| formula | space group | case | lab value | method | remark | result |
|---|---|---|---|---|---|---|
| Mo₂FeAgO₈ | No. 13 | - | - | r²SCAN+rVV10 | - | bulk modulus 122 GPa |
| SmAgSi | P-62m | (11-21) surface | - | r2SCAN | - | adsorption energy of whole N2 in r2SCAN -0.38 eV |
| MoN₂ | No. 187 | Li interstitial (Liᵢ) | - | r2SCAN | may include the filling of a band | binding energy of one added Li atom -1.26 eV; voltage for one added Li atom -1.26 V |
| Th₃CoTe₂ | No. 12 | (101̄) facet | - | r2SCAN | on (10−1), with the saddle 0.17 eV below the gas | barrier to splitting gaseous H2 in r2SCAN 0 eV |
| Cd3ZnSe4 | P-43m | - | - | HSE06 | - | volume 27.4 Å³/atom |
| Ga₇Pd₄La₃ | No. 12 | (001) facet | - | r²SCAN+rVV10 | - | surface energy 1.23 J/m2 |
| PbTe₂ | No. 140 | - | - | r2SCAN | - | magnetic moment 0.00 μB/atom |
| ZrHf₂O | No. 9 | neutral missing O atom (VO) | - | r2SCAN | - | change of the net moment by a vacancy 0.00 μB |
| C3O6N8 | P21212 | - | - | r²SCAN+rVV10 | - | density 2.01 g/cm³; energy above competing phases 919 meV/atom; cohesive energy 4.46 eV/atom |
| ZrHfN | No. 156 | - | - | r2SCAN | - | formation energy -1.35 eV/atom |
| CuBS₂ | No. 122 | - | - | the study of doping limits (r²SCAN, against HSE06's band edges) | - | n-type doping limit below the conduction-band bottom 1.49 eV; p-type doping limit above the valence-band top -0.72 eV |
| In₂MgCu₂S₅ | No. 8 | - | - | HSE06 | - | magnetic moment 0.00 μB/atom |
| ZnSr₂Ge₂O₇ melilite | - | - | band gap = 4.31 eV (powder, 295 K, diffuse reflectance) | HSE06 | - | calculated least direct gap 5.03 eV; calculated band gap with spin-orbit coupling 5.02 eV |
| Rb₃PS₄ | No. 62 | - | - | r²SCAN+rVV10 | - | calculated band gap 3.37 eV |
| Ga₄Sr₃O₉ | No. 2 | - | - | r²SCAN (on a learned potential's structures, which DFT didn't relax again where its forces were small, with any size correction from that potential's own relaxations) | - | migration barrier for interstitial Cu along the easiest path 1.224 eV |
| NbSiSb | No. 129 | - | - | PBEsol | - | volume 17.9 Å³/atom |
| Sn₂Au₇Cs₄ | No. 166 | (101̄1) facet | - | RPBE | relaxed again to a volume 11% larger than its try's | adsorption energy of H by RPBE -0.40 eV |
| MgY₃ | No. 194 | (0001) facet | - | r2SCAN | - | work function 3.55 eV |
| ZrCl | R-3m | - | - | r²SCAN+D4 | - | shear modulus 15 GPa; Young's modulus 40 GPa |
| Pb₆GeO₈ | No. 186 | - | - | a fit to the RPA's screening (on r²SCAN's bands) | - | inverse range of the screening 1.19 Å⁻¹ |
| Bi₂SeS₂ | No. 62 | - | - | G0W0 with spin-orbit coupling | - | calculated band gap 1.25 eV |
| Nb₈Co₇YSr₁₆O₄₈ | No. 225 | (110) facet, nonmagnetic calculation | - | r²SCAN+U | may be polar | surface energy 1.91 J/m2 |
| Mo₃V₂TiB₄ | No. 38 | (120) facet | - | r2SCAN | - | surface energy 3.60 J/m2 |
| Zn₃Mg₂SeS₄ | No. 119 | - | - | r2SCAN | - | shear modulus 27 GPa; Young's modulus 71 GPa |
| Lu₂O₂S | No. 164 | - | band gap = 4.48 eV (powder, diffuse reflectance) | HSE06 | - | calculated band gap 4.14 eV |
| AcH₃ | No. 225 | - | - | r2SCAN | - | distance from the electrons' edge to the other spin's 0.00 eV; electrons' distance to the next band at their edge 0.00 eV; hole mass in the lightest direction 0.35 mₑ; hole mass in the heaviest direction 0.35 mₑ; distance from the holes' edge to the other spin's 0.00 eV |
| GeMoO₂ | No. 166 | - | - | r2SCAN | - | density 7.09 g/cm³; energy above competing phases 304 meV/atom; cohesive energy 5.08 eV/atom; states at Fermi level 0.29 per eV per atom |
| Pt₂Th | No. 139 | - | - | r²SCAN+rVV10 | - | volume 20.8 Å³/atom |
| Ag5Cd8 | I-43m | (100) surface | - | r2SCAN | - | surface energy 0.84 J/m2 |
| Mg₃TeSe₂ | No. 9 | Mn at the Mg position (MnMg) | - | the study of a defect in HSE06 (with r²SCAN+rVV10's lattice and size correction) | - | defect's donor level by HSE06, below the conduction-band bottom 3.18 eV; defect's deepest level by HSE06, from the nearer band edge 0.07 eV |
| RhNiY₃ | No. 11 | (100) facet, nonmagnetic calculation | - | r2SCAN | - | surface energy 0.98 J/m2 |
| perovskite MnYO₃ | - | - | highest zone-centre phonon = 617.3 cm⁻¹ (powder, polarized micro-Raman at room temperature) | r2SCAN | without LO-TO splitting | highest zone-center phonon 650 cm-1 |